β-CuSCN [R3m, #160] | HSE06 | calculated direct gap Eg^dir 3.67 eV | crystal density 2.81 g cm⁻³ | ΔE vs. competing phases 257 meV atom⁻¹ [observed: CuSCN (phase not stated): density = 2843 kg/m³ (298 K); CuSCN (rhombohedral beta-CuSCN, R3m): smallest direct gap = 3.84 eV (film, UV-vis absorption)]
jervisite (NaScSi₂O₆) | an optimally tuned hybrid (PBE-based) | offset of the lowest direct gap above the band gap, calculated with the optimally tuned hybrid 0.04 eV | SR exact-exchange weight from optimal tuning 35.0 % | second central moment of the Wannier function used in the tuning procedure 0.91 Å²
Cu2HgGeTeSe3 [Cm] | HSE06 | calculated direct gap Eg^dir 0.46 eV
Cu₃₂MgHg₁₅O₆₄ [I4̄, #82] | r2SCAN+U | crystal density 8.22 g cm⁻³ | ΔE vs. competing phases 66 meV atom⁻¹
MgZr(BO₃)₂ [R3̄, #148] | HSE06 | calculated direct gap Eg^dir 6.17 eV
ZnGa₄As₄S [R3m, #160] | HSE06 | calculated direct gap Eg^dir 1.42 eV | calculated band-gap energy (incl. SOC) 1.30 eV
Ba4In2O [I41/amd] | r2SCAN+rVV10 | formation energy from the elements -1.19 eV/atom
ZrCoGa [P6̄2m, #189], (112̄1) surface plane | r2SCAN (remark: on the ZrCo side of (11−21), with the saddle 0.56 eV below the gas) | r2SCAN activation energy for NH₃ dissociation from the gas phase 0.00 eV
Sc2TiPt3 [P4/mmm] | r2SCAN | shear modulus of elasticity 40 GPa | Young's modulus 109 GPa
Sc₅Hf₅Si₆ [Amm2, #38] | r2SCAN | elongation of the Wulff shape 1.02 | flatness of the Wulff construction 1.227 | average surface energy of the equilibrium crystal shape 1.82 J m⁻² | energy of formation of a 5 nm nanocrystal -0.519 eV/atom | Wulff crystal sphericity 0.95
Ba₂MnO₃ [C2/c, #15] | HSE06 | calculated direct gap Eg^dir 3.53 eV | crystal density 5.88 g cm⁻³ | ΔE vs. competing phases -11 meV atom⁻¹
Mg₂Ni₂Ta₂O₉ [P3̄c1, #165], (0001) surface plane | r2SCAN+U | VBM depth below vacuum 5.86 eV